DFT (r2SCAN) run on Na2Rh (space group Fm-3m), at a pressure of 1 GPa finished: lattice constant a = 6.657 Å, density = 3.352 g/cm³, mean distance to the nearest neighbour = 2.883 Å, shortest distance from Na to its first shell of neighbours = 2.883 Å, longest distance from Na to its first shell of neighbours = 2.883 Å, change in volume = -10.45 %
hybrid DFT (HSE06) run on SnSi3 (space group Imm2), +1.6% uniaxial strain along [001] finished: lattice constant a = 4.010 Å, lattice constant b = 13.23 Å, lattice constant c = 7.096 Å, density = 3.581 g/cm³, mean distance to the nearest neighbour = 2.424 Å, shortest distance from Si to its first shell of neighbours = 2.374 Å
DFT (PBEsol) run on AgTaO3 (space group R-3c) finished: lattice constant a = 5.478 Å, lattice constant c = 13.82 Å, density = 9.344 g/cm³, mean distance to the nearest neighbour = 2.066 Å; vs lab value: AgTaO3 (perovskite type): density = 9.244 g/cm³ (X-ray cell volume)
DFT (r2SCAN) run on Ti3Si4C7 (space group R3m) finished: lattice constant a = 3.165 Å, lattice constant c = 55.63 Å, density = 3.510 g/cm³, mean distance to the nearest neighbour = 1.927 Å, shortest distance from Ti to its first shell of neighbours = 1.978 Å, longest distance from Ti to its first shell of neighbours = 2.085 Å
DFT (PBEsol) run on ZnZrF6 (space group R-3), uniaxial [0001] strain of +0.8% finished: lattice constant a = 5.660 Å, lattice constant c = 14.06 Å, density = 3.457 g/cm³, mean distance to the nearest neighbour = 2.009 Å, shortest distance from Zr to its first shell of neighbours = 2.007 Å, longest distance from Zr to its first shell of neighbours = 2.007 Å
HSE06+D3 run on SbSBr (space group C2/m) finished: lattice constant a = 12.46 Å, lattice constant b = 3.931 Å, lattice constant c = 8.776 Å, density = 4.630 g/cm³, mean distance to the nearest neighbour = 2.610 Å, β of the conventional cell = 128.7 °; vs lab value: SbSBr (Pnma): density = 4.94 g/cm³ (298 K, X-ray)
DFT (r2SCAN) run on MgNi2Si2 (space group I4/mmm) finished: lattice constant a = 3.806 Å, lattice constant c = 9.545 Å, density = 4.752 g/cm³, mean distance to the nearest neighbour = 2.397 Å
DFT (r2SCAN) run on zinc blende BeS (space group F-43m) finished: lattice constant a = 4.873 Å, density = 2.358 g/cm³, mean distance to the nearest neighbour = 2.110 Å, shortest distance from S to its first shell of neighbours = 2.110 Å, longest distance from S to its first shell of neighbours = 2.110 Å; vs lab value: a = 4.87 Å (zinc blende (B3), powder, 300 K, energy-dispersive x-ray diffraction), density = 2.36 g/cm³ (cubic, 298 K)
DFT (r2SCAN) run on Na2TaBiO6 (space group R3), at a pressure of 2 GPa finished: lattice constant a = 5.549 Å, lattice constant c = 13.74 Å, density = 7.232 g/cm³, mean distance to the nearest neighbour = 2.048 Å, shortest distance from O to its first shell of neighbours = 1.960 Å, longest distance from O to its first shell of neighbours = 2.311 Å
DFT (r2SCAN) run on AgIn2Sn (space group P4mm) finished: lattice constant a = 3.258 Å, lattice constant c = 8.976 Å, density = 7.952 g/cm³, mean distance to the nearest neighbour = 3.079 Å
DFT (r2SCAN) run on Al3PAs2 (space group I-4m2), -1% equibiaxial strain in (001) finished: lattice constant a = 3.927 Å, lattice constant c = 16.97 Å, density = 3.322 g/cm³, mean distance to the nearest neighbour = 2.411 Å, shortest distance from As to its first shell of neighbours = 2.438 Å, longest distance from As to its first shell of neighbours = 2.438 Å
DFT (r2SCAN) run on Pd2CuSn4 (space group R-3m), at 1 GPa finished: lattice constant a = 4.287 Å, lattice constant c = 27.14 Å, density = 8.664 g/cm³, mean distance to the nearest neighbour = 2.664 Å, shortest distance from Sn to its first shell of neighbours = 2.679 Å, longest distance from Sn to its first shell of neighbours = 3.430 Å
r2SCAN+D3(BJ) run on BiSb3S4Te2 (space group Cm), uniaxial [010] strain of -2% finished: lattice constant a = 19.41 Å, lattice constant b = 3.970 Å, lattice constant c = 7.139 Å, density = 5.817 g/cm³, mean distance to the nearest neighbour = 2.747 Å, shortest distance from Bi to its first shell of neighbours = 2.789 Å
DFT (r2SCAN) run on 3R-CuInO2 finished: lattice constant a = 3.307 Å, lattice constant c = 17.32 Å, density = 6.388 g/cm³, mean distance to the nearest neighbour = 1.917 Å, mean distance from O to its nearest neighbour = 1.829 Å; vs lab value: a = 3.292, c = 17.388 Å (delafossite)
r2SCAN+D3(BJ) run on InGaO3 (space group Cmc21) finished: lattice constant a = 3.259 Å, lattice constant b = 14.71 Å, lattice constant c = 5.140 Å, density = 6.268 g/cm³, mean distance to the nearest neighbour = 1.909 Å, shortest distance from Ga to its first shell of neighbours = 1.806 Å
DFT (r2SCAN) run on LaHfNO2 (space group I212121) finished: lattice constant a = 5.856 Å, lattice constant b = 5.864 Å, lattice constant c = 8.103 Å, density = 8.675 g/cm³, mean distance to the nearest neighbour = 2.175 Å, mean distance from Hf to its 6 nearest neighbours = 2.123 Å